First-principles data

With PET-OMat-S (machine-learned potential), we obtain for Hg4CuP3 (No. 187) (at 1 GPa) a mean atomic volume of 21.5 Å³ per atom.
Calculations on B2 OsTi (No. 221) with PBEsol yield a mean atomic volume of 14.3 Å³ per atom. In the lab, it shows a volume of 14.47 Å³/atom (diffraction).
Calculations on 1T-SnSe2 with LDA yield a mean atomic volume of 24.7 Å³ per atom. Measurements on it find a volume of 25.73 Å³/atom (diffraction).
Calculations on Re3Mn3Pt2 (Amm2) with PBEsol yield a mean atomic volume of 13.2 Å³ per atom.
With optB88-vdW, we obtain for ordered HgS0.5Te0.5 (No. 160) a mean atomic volume of 32.2 Å³ per atom.
Calculations on Sb2AlAs3 (No. 119) with PBE yield a mean atomic volume of 29.4 Å³ per atom.
With LDA, we obtain for Ge2ScGaS5 (P3m1) (at 8 GPa) a mean atomic volume of 16.9 Å³ per atom.
With PET-OMAD-S (machine-learned potential), we obtain for ordered Ba0.5Sr0.5HfO3 (No. 123) (-1.6% biaxial strain in the (110) plane) a mean atomic volume of 13.7 Å³ per atom.
Calculations on ordered Ge0.75Si0.25O2 (No. 12) with LAK yield a mean atomic volume of 9.0 Å³ per atom.
With optB88-vdW, we obtain for cubic GaAs a mean atomic volume of 23.6 Å³ per atom. As measured, it has a volume of 22.59 Å³/atom (diffraction).
Calculations on Sn2CGe (No. 115) (at 4 GPa) with PBE+D3(BJ)+SOC yield a mean atomic volume of 21.0 Å³ per atom.
Calculations on AgBiPCl (Pmn21) (+1.5% uniaxial strain along [100]) with PBE+D3(BJ) yield a mean atomic volume of 23.3 Å³ per atom.
With r2SCAN, we obtain for Fe13Mn3 (P4/mmm) (remark: doubtful: the cell isn't fully relaxed) a mean atomic volume of 11.7 Å³ per atom.
Calculations on Pd2BaP2 (No. 123) (at 0.5 GPa) with PBEsol yield a mean atomic volume of 19.9 Å³ per atom.
Calculations on ordered Hf0.5Ti0.5N (No. 123) (-1% biaxial strain in the (001) plane) with LAK yield a mean atomic volume of 10.7 Å³ per atom.
With PET-OMAD-S (machine-learned potential), we obtain for AlInCd3O6 (No. 160) (at 10 GPa) a mean atomic volume of 13.1 Å³ per atom.
Calculations on ordered GaP0.5As0.5 (No. 160) (R3m order with 12% unlike pairs) with PET-MAD-S 1.6 (machine-learned potential) yield a mean atomic volume of 21.5 Å³ per atom.
Calculations on ZnCaAsI (No. 25) with PBE+D3(BJ) yield a mean atomic volume of 34.2 Å³ per atom.
Calculations on Al2GaYN4 (No. 111) (-0.5% uniaxial strain along [001]) with PBEsol yield a mean atomic volume of 12.4 Å³ per atom.
Calculations on LiAg (No. 123) with PET-OMat-S (machine-learned potential) yield a mean atomic volume of 16.1 Å³ per atom. In experiments on LiAg (Pm-3m), the volume is 15.90 Å³/atom (diffraction).
Calculations on HfTi3O8 (Pm) (+1% biaxial strain in the (001) plane) with PBEsol yield a mean atomic volume of 17.5 Å³ per atom.
Calculations on InCo2Sb (No. 4) with PET-MAD-S 1.6 (machine-learned potential) yield a mean atomic volume of 15.3 Å³ per atom.
With AM05+SOC, we obtain for zinc blende GaN a mean atomic volume of 11.3 Å³ per atom. As measured, GaN (P63mc) has a volume of 11.52 Å³/atom (diffraction).
Calculations on ZrTiVN (P-6m2) with PET-OMAD-S (machine-learned potential) yield a mean atomic volume of 14.0 Å³ per atom.
Calculations on ordered InAs0.25P0.75 (No. 8) (Cm order with 46% unlike pairs) with PET-OMAD-S (machine-learned potential) yield a mean atomic volume of 26.1 Å³ per atom.
Calculations on brookite TiO2 (Pbca) (+2.4% biaxial strain in the (001) plane) with LDA yield a mean atomic volume of 10.7 Å³ per atom. In experiments on unstrained TiO2 (Pbca), the volume is 10.72 Å³/atom (diffraction).
Calculations on GeSi2N4 (No. 6) (+2% biaxial strain in the (001) plane) with PBE yield a mean atomic volume of 11.7 Å³ per atom.
Calculations on diamond (C) (-2% biaxial strain in the (001) plane) with MEAM (force field) yield a mean atomic volume of 5.5 Å³ per atom. Measurements on unstrained C (Fd-3m) find a volume of 5.67 Å³/atom (283 K, diffraction).
Calculations on ordered Mg0.5Zn0.5O (No. 156) with PBE yield a mean atomic volume of 12.3 Å³ per atom.
Calculations on 21R-SiC (+1% biaxial strain in the (0001) plane) with PET-MAD-S 1.6 (machine-learned potential) yield a mean atomic volume of 10.5 Å³ per atom. As measured, unstrained SiC (P3m1) has a volume of 10.35 Å³/atom (diffraction).
Calculations on AlY2Sc2N5 (No. 160) (+1.5% biaxial strain in the (0001) plane) with PET-OMAD-S (machine-learned potential) yield a mean atomic volume of 12.1 Å³ per atom.
With r2SCAN, we obtain for InAu4Ge (No. 146) a mean atomic volume of 19.2 Å³ per atom.